compound, symmetry, system, functional, calculated energy band gap [eV], expt.
Lu3O4I, #123, -, r²SCAN, 1.7, -
BaSrPb, #216, -, HSE06, 0.5, -
KBe2(BO3)F2, R32, -, HSE06, 8.1, optical gap = 8.43 eV (UV absorption edge)
LiBi2O3(IO3), #146, -, r²SCAN+rVV10, 2.9, -
SrCaSi2N4, #2, -, HSE06, 4.7, -
famatinite-type Cu3SbSe4, -, -, HSE06, 0.3, "band gap = 0.31 eV (300 K, reported gaps scatter widely, probably defects, absorption)"
GdIr4Be, #65, -, r²SCAN, 0.0, -
LiYTe2, #166, -, HSE06, 1.7, -
CsSeF7, #146, -, HSE06, 1.6, -
La2WMoN6, #146, -, HSE06, 2.0, -
kalicinite (potassium bicarbonate), -, -, DD-r²SCANH, 10.2, -
K2PdAs2, #63, start: r²SCAN, GW (G₀W₀@r²SCAN), 1.3, -